{"formula": "vanadium", "sg": "Im-3m, no. 229", "experiment": "bulk modulus 155 GPa (298 K)", "xc": "r2SCAN meta-GGA", "bulk modulus B [GPa]": 194}
{"formula": "4H diamond (carbon)", "sg": "P6₃/mmc, no. 194", "experiment": "C (diamond, Fd-3m): bulk modulus 443 GPa (298 K)", "xc": "DFT (PBEsol)", "bulk modulus B [GPa]": 452}
{"formula": "8H-silicon carbide", "case": "starting from the P63mc structure", "experiment": "SiC (β (cubic), F-43m): bulk modulus 224 GPa", "xc": "EDIP (force field)", "bulk modulus B [GPa]": 226}
{"formula": "Zr₃Ge₃N₈", "sg": "Imm2, no. 44", "xc": "MACE-MPA-0+D3(BJ) (machine-learned potential)", "bulk modulus B [GPa]": 166}
{"formula": "KMgHBr₂", "sg": "Pmmm, no. 47", "xc": "DFT (PBEsol)", "bulk modulus B [GPa]": 30}
{"formula": "Ge₃As₄", "sg": "P-43m, no. 215", "xc": "PET-OMat-S (machine-learned potential)", "bulk modulus B [GPa]": 42}
{"formula": "MgZn₃S₃Te", "sg": "P3m1, no. 156", "xc": "MACE-MPA-0 (machine-learned potential)", "bulk modulus B [GPa]": 54}
{"formula": "TaNbSb₂", "sg": "Imm2, no. 44", "xc": "DFT (PBEsol)", "bulk modulus B [GPa]": 143}
{"formula": "Sn3N4", "sg": "I-43d", "experiment": "Sn3N4 (γ, spinel, Fd-3m): bulk modulus 149 GPa (equation of state)", "xc": "PET-MAD-S 1.6 (machine-learned potential)", "bulk modulus B [GPa]": 95}
{"formula": "In2SeS", "sg": "P-6m2", "xc": "DFT-LDA", "bulk modulus B [GPa]": 32}
{"formula": "Cd₄Hg₂SSe₅", "sg": "P3m1, no. 156", "xc": "Stillinger-Weber (force field)", "bulk modulus B [GPa]": 54}
{"formula": "Zr2HfCN2", "sg": "I4/mmm", "xc": "DFT (PBEsol)", "bulk modulus B [GPa]": 264}
{"formula": "Ti3Co3GeSi2", "sg": "P-62m", "xc": "MACE-MPA-0 (machine-learned potential)", "bulk modulus B [GPa]": 182}
{"formula": "Ti₂NbMoAl₁₂", "sg": "Pmmm, no. 47", "xc": "PET-OMAD-S (machine-learned potential)", "bulk modulus B [GPa]": 116}
{"formula": "Ga₃P₂As", "sg": "Imm2, no. 44", "xc": "GFN1-xTB (tight binding)", "bulk modulus B [GPa]": 65}
{"formula": "Ag", "sg": "Fm-3m", "experiment": "bulk modulus 103 GPa (fcc, polycrystal)", "xc": "r2SCAN meta-GGA", "bulk modulus B [GPa]": 105}
{"formula": "WCo₃", "sg": "Pm-3m, no. 221", "xc": "DFT (PBEsol)", "bulk modulus B [GPa]": 305}
{"formula": "CdZnSe2", "sg": "P-4m2", "xc": "DFT-LDA", "bulk modulus B [GPa]": 65}
{"formula": "GaSnTe₂", "sg": "P4/mmm, no. 123", "xc": "PET-OMat-S (machine-learned potential)", "bulk modulus B [GPa]": 44}
{"formula": "Yb₃SnO", "sg": "Pm-3m, no. 221", "xc": "DFT (PBE)", "bulk modulus B [GPa]": 61}
{"formula": "AgZn", "sg": "Pm-3m, no. 221", "case": "in the HfZn lattice", "xc": "DFT (PBEsol)", "bulk modulus B [GPa]": 52}
{"formula": "cubic potassium bismuthide", "xc": "DFT (PBEsol)", "bulk modulus B [GPa]": 13}
{"formula": "Al₃P₂Sb", "sg": "Imm2, no. 44", "case": "in the Ga₃P₂Sb lattice", "xc": "MACE-MPA-0 (machine-learned potential)", "bulk modulus B [GPa]": 77}
{"formula": "cubic magnesium stannide", "experiment": "bulk modulus 41.3 GPa (single crystal, from measured single-crystal elastic constants)", "xc": "CHGNet 0.3.0 (machine-learned potential)", "bulk modulus B [GPa]": 38}
{"formula": "Cd3HgZn2S6", "sg": "P3m1", "xc": "Stillinger-Weber (force field)", "bulk modulus B [GPa]": 76}
{"formula": "Hg₃STe₂", "sg": "P3m1, no. 156", "xc": "PBE+D3", "bulk modulus B [GPa]": 42}
{"formula": "Al₃PSb₂", "sg": "Imm2, no. 44", "case": "in the Ga₃PSb₂ lattice", "xc": "DFT (PBEsol)", "bulk modulus B [GPa]": 69}
{"formula": "silicon-XII", "experiment": "bulk modulus 108 GPa (Si-XII (r8), pressure derivative fixed at 5, compression)", "xc": "MACE-MPA-0 (machine-learned potential)", "remark": "doubtful: this method may have relaxed the cell to another structure than the given one", "bulk modulus B [GPa]": 67}
{"formula": "HgMg₃S₃Se", "sg": "P3m1, no. 156", "xc": "DFT (PBE)", "bulk modulus B [GPa]": 51}
{"formula": "CaGa2Si2O8", "sg": "P-3c1", "xc": "MACE-MPA-0 (machine-learned potential)", "bulk modulus B [GPa]": 90}
{"formula": "Cd₅Sn", "sg": "R32, no. 155", "xc": "PET-OMat-S (machine-learned potential)", "bulk modulus B [GPa]": 42}
{"formula": "KBiSn₂O₆", "sg": "C2/m, no. 12", "xc": "DFT (PBE)", "bulk modulus B [GPa]": 79}